When TiRh3 [R-3m] is calculated with MACE-MPA-0 (machine-learned potential), the atomic volume is 14.4 A^3/atom. In the lab, TiRh3 (Pm-3m) shows a volume of 13.96 Å³/atom (diffraction). When Zn$_{5}$Cd$_{2}$MgS$_{8}$ [P3m1] is calculated with GGA-PBEsol, the G$_{H}$ is 25.30 GPa, the modulus of elasticity (Hill average) is 67.68 GPa, the elastic constant C$_{11}$ is 103.2 GPa, the elastic constant C$_{12}$ is 53.02 GPa and the elastic constant C$_{13}$ is 45.81 GPa. We ran r²SCAN+SOC on AlGeSb [P-3m1] (with the lattice vectors of GaGeSb) and found that its N(E) within ~0.2 eV of E$_{F}$ is 0.047 states/eV per atom. When Gd2Co2Si3Ge3 [C2] is calculated with GGA-PBEsol, the mixing energy relative to GdCoSi$_{3}$ and GdCoGe$_{3}$ in the I4mm structure is 23.17 meV per atom, the polycrystalline Poisson's ratio ν (Hill average) is 0.267, the polycrystalline P-wave velocity is 5.274 km s⁻¹, the aggregate shear-wave velocity V$_{S}$ is 2.972 km s⁻¹ and the elastic-constant Debye temperature T$_{D}$ is 388.1 K. We ran PET-OMat-S (machine-learned potential) on CaBaN$_{4}$ [C2] (under biaxial strain of -2% in the (001) plane) (remark: without LO-TO splitting) and found that its highest phonon wavenumber at q = 0 (without LO–TO splitting) is 1597 cm^-1. We ran HISS on Hg$_{3}$CdTe$_{4}$ [R3m] (under an applied pressure of 1.5 GPa) and found that its calculated band gap is 0.64 eV. When AgCuZrMg [F-43m] is calculated with TPSS, the N(E) within ~0.2 eV of E$_{F}$ is 0.482 states/eV per atom and the mean magnitude of the group velocity on the Fermi surface is 4.581 10⁵ m/s. We ran r²SCANh on ZnCdO$_{2}$ [P-4m2] (with the lattice vectors of MgZnO$_{2}$) and found that its calculated band gap is 1.27 eV. When Ta$_{2}$O$_{5}$ [Pmmn] is calculated with GGA-PBEsol, the calculated minimum direct band gap is 2.854 eV. Experiment gives Ta2O5 (Amm2) a band gap of 4.0 eV (powder, diffuse reflectance). We ran PET-OMAD-S (machine-learned potential) on GaBP$_{2}$ [P-4m2] and found that its formation energy from the elements is -0.22 eV per atom. When GaPtSr [P-6m2] is calculated with r²SCAN, the atomic volume is 24.3 A^3/atom. When Cd$_{2}$ZnMgTe$_{4}$ [Pm] is calculated with LDA, the m$_{e}$* is 0.09 m_0. We ran HSE on HgZnBe₂S₄ [P4̄2m, #111] (+1% (001) biaxial strain, out-of-plane dimension fixed) and found that its calculated band gap is 2.94 eV. When InPS$_{3}$ [Immm] is calculated with r²SCAN (remark: without LO-TO splitting), the highest phonon wavenumber at q = 0 (without LO–TO splitting) is 640 cm^-1. When ZnCoZr [Cmcm] is calculated with r²SCAN, the unit-cell parameter a is 4.001 Å, the unit-cell edge length b is 8.941 Å, the lattice parameter c is 5.085 Å, the density ρ is 7.869 g/cc, the mean nearest-neighbour (NN) spacing is 2.569 Å and the minimum first-shell distance around Zr is 2.662 Å. We ran rMS-RPBEl on TaSb$_{4}$ [C2/c] and found that its N(E) within ~0.2 eV of E$_{F}$ is 0.456 states/eV per atom.